cubic rhenium(VI) oxide (Pm3̄m) by DFT (r2SCAN) -> volume 13.1 Å3/atom; vs measured: volume 13.02 Å³/atom (diffraction)
HfSiSe₄ (I4₁/amd) by DFT (r2SCAN) -> E_f -0.85 eV per atom
InW₃ (Fm3̄m) by DFT-LDA -> DOS near E_F (about ±0.4 eV) 0.833 states/eV per atom
O1-lithium titanium disulfide by DFT (PBEsol) -> cell parameter a 3.383 angstrom, c lattice constant 6.156 angstrom, crystal density 3.237 g/cc, mean NN distance 2.465 angstrom; vs measured: a = 3.459, c = 6.188 Å (hexagonal layered, powder)